DFT results

B1 indium(III) phosphide / SevenNet-0 (machine-learned potential) / volume per atom 21.2 Å3/atom [experiment: InP (F-43m): volume = 25.27 Å³/atom (diffraction)]